First-principles data

[r²SCAN+rVV10] half-Heusler LiMgBi [F-43m]: volume = 25.5 Å³ per atom
[DFT (r2SCAN)] Li₂CaHfO₄ [I4̄m2, #119]: volume = 11.7 Å³ per atom
[r²SCAN+rVV10] anti-bixbyite Be₃P₂: volume = 13.2 Å³ per atom
[DFT (r2SCAN)] Hf5Al3 [P63/mcm]: volume = 20.1 Å³ per atom
[r²SCAN+rVV10] Na2SnSe3 [Cc]: volume = 27.0 Å³ per atom
[DFT-PBE] RbLiBeCl₄ [I4̄, #82]: volume = 27.9 Å³ per atom
[DFT (r2SCAN)] Li₄NiFe₃O₈ [Cm, #8]: volume = 10.7 Å³ per atom
[DFT (r2SCAN)] EuIrSi₂ [Cmcm, #63]: volume = 18.8 Å³ per atom
[DFT (r2SCAN)] Tl₂Ba₂Ca₂Cu₃O₁₀ [I4/mmm, #139]: volume = 14.1 Å³ per atom
[DFT (r2SCAN)] EuTiBO5 [C2/c]: volume = 10.6 Å³ per atom
[DFT (r2SCAN)] Li₅Ca₂Zr₃N₇ [R3m, #160]: volume = 11.6 Å³ per atom
[r²SCAN+rVV10] HgPt₂I₆ [P2₁/c, #14]: volume = 36.9 Å³ per atom
[DFT (r2SCAN)] Re₄CoOs₂Ir [Amm2, #38]: volume = 13.8 Å³ per atom
[r²SCAN+rVV10] Bi2MnS4 [C2/m]: volume = 23.3 Å³ per atom
[r²SCAN+rVV10] GeH₄ [C2/c, #15]: volume = 9.1 Å³ per atom
[DFT (r2SCAN)] Mn₂RuPt₉ [P3̄m1, #164]: volume = 15.1 Å³ per atom
[DFT (r2SCAN)] Pb₂BiO₂(AsO₄) [Cmc2₁, #36]: volume = 16.5 Å³ per atom
[DFT (r2SCAN)] MnNi [Pnma, #62]: volume = 11.9 Å³ per atom; vs experimental value: MnNi (P4/mmm): volume 11.89 Å³/atom (diffraction)
[DFT (r2SCAN)] KMoReO₆ [F4̄3m, #216]: volume = 12.5 Å³ per atom
[r²SCAN+U] NiAl₂GeO₆ [R3, #146]: volume = 9.0 Å³ per atom
[hybrid DFT (HSE06)] NaBa2IO6 [Fm-3m]: volume = 14.5 Å³ per atom
[DFT (r2SCAN)] Cs₃PtF [R3̄c, #167]: volume = 35.7 Å³ per atom
[DFT (r2SCAN)] RbAg₃Se₂ [C2/m, #12]: volume = 25.1 Å³ per atom; vs experimental value: volume 24.75 Å³/atom (diffraction)
[DFT (r2SCAN)] Pa₂Mo₂O₁₁ [R3̄m, #166]: volume = 21.1 Å³ per atom
[DFT-PBEsol] ZnHfN₂ [P3m1, #156]: volume = 11.9 Å³ per atom
[DFT (r2SCAN)] FeSc₂S₄ [Fd3̄m, #227]: volume = 20.7 Å³ per atom; vs experimental value: volume 20.68 Å³/atom (diffraction)
[r²SCAN+rVV10] TaSCl [P31m]: volume = 20.4 Å³ per atom
[DFT-PBE] ordered K₀.₂Na₀.₈ [I4/mmm, #139]: volume = 46.1 Å³ per atom
[r²SCAN+rVV10] Ba₂Mn₃As₃F [P4/nmm, #129]: volume = 22.3 Å³ per atom
[r²SCAN+U] Mn₅CrO₈ [C2/m, #12]: volume = 11.1 Å³ per atom
[DFT (r2SCAN)] Pd₃Sb [I4/mcm, #140]: volume = 16.6 Å³ per atom
[DFT (r2SCAN)] TiRh₅As [P4/mmm, #123]: volume = 14.6 Å³ per atom